{"formula": "tetragonal ordered Hf0.75Zr0.25O2", "sg": "P-42m", "case": "neutral vacancy on the Hf sublattice (VHf) (site 2 of 2), 24-atom supercell", "xc": "DFT-PBEsol", "remark": "doubtful", "largest spin moment on one atom [μB]": 0.605}
{"formula": "(100)-oriented orthorhombic ordered Sb0.5PAs0.5Ga surface", "sg": "Imm2", "case": "thickness t = 5.9 Å", "xc": "DFT-PBEsol", "ionization potential [eV]": 5.06}
{"formula": "(11-20)-oriented trigonal TiSiC2 surface", "sg": "P3m1", "case": "thickness t = 9.7 Å", "xc": "DFT (r2SCAN)", "ionization potential [eV]": 4.36}
{"formula": "ZrTiInC", "sg": "P-6m2", "case": "neutral Ti interstitial, 32-atom cell", "xc": "DFT-PBEsol", "density of states within about 0.4 eV of the Fermi level [states/eV per atom]": 0.480}
{"formula": "monoclinic ordered Sn0.5Ge0.25Si0.25O2", "sg": "P2/m", "xc": "DFT-PBEsol", "lattice constant a [Å]": 4.545, "lattice constant b [Å]": 3.009, "lattice constant c [Å]": 9.105}
{"formula": "L12 AuCu3", "sg": "Pm-3m", "case": "(111) surface, 6.6 Å film", "xc": "MACE-MPA-0 (machine-learned potential)", "surface energy [J/m²]": 0.98}
{"formula": "rhombohedral Sb2SeTe2", "sg": "R3m", "case": "2D sheet, layer count 1", "xc": "PBE+D3", "calculated smallest direct gap [eV]": 0.893, "experimental value": "bulk Sb2SeTe2 (alloy, R-3m): band gap 0.38 eV (4.2 K, infrared transmission)"}
{"formula": "Ru2Ir5Co5", "sg": "P3m1", "xc": "DFT-PBEsol", "density of states within about 0.4 eV of the Fermi level [states/eV per atom]": 1.179, "spin polarisation near the Fermi level [%]": -1.60, "largest spin moment on one atom [μB]": 1.604}